Crystal & Space group & experimental value & Theory & Remark & top zone-centre optical mode [cm-1] \\
\hline
Pb2Sn2SeTe3 & Pmmm & - & MACE-MPA-0 (machine-learned potential) & without LO-TO splitting & 124 \\
ZnO & F-43m & ZnO (P63mc): highest zone-centre phonon 551.7 cm⁻¹ (single crystal, 10 K, inelastic neutron scattering) & PET-MAD-S 1.6 (machine-learned potential) & without LO-TO splitting & 390 \\